Calculated properties

Task: estimate the r²SCAN result for calcium monoaluminate (P21).
Answer: volume per atom 12.8 Å³/atom
In experiments on CaAl2O4 (P21/c), the volume is 12.76 Å³/atom (diffraction).

Q: What does r²SCAN give for CdLaLiSb2 (P3m1)?
A: The volume per atom is 28.9 Å³/atom.

Q: What does r²SCAN give for Au3Cs (I41/amd)?
A: The volume per atom is 33.2 Å³/atom.

Q: What does r²SCAN give for PbLaAlS4 (P21)?
A: The volume per atom is 25.4 Å³/atom.

Task: estimate the PBE result for tetragonal CoSe (P4/nmm).
Answer: volume per atom 19.1 Å³/atom
Measurements on CoSe (P63/mmc) find a volume of 15.12 Å³/atom (diffraction).

Q: What does r²SCAN give for B2C2Mg (P-3m1)?
A: The volume per atom is 7.4 Å³/atom.

Task: estimate the r²SCAN result for zinc hydroxide fluoride (Pmn21).
Answer: volume per atom 9.0 Å³/atom
Experimentally, Zn(OH)F (Pnma) has a volume of 9.38 Å³/atom (diffraction).

Q: What does r2SCAN+rVV10 give for BaHg2Na5 (P4/mmm)?
A: The volume per atom is 32.2 Å³/atom.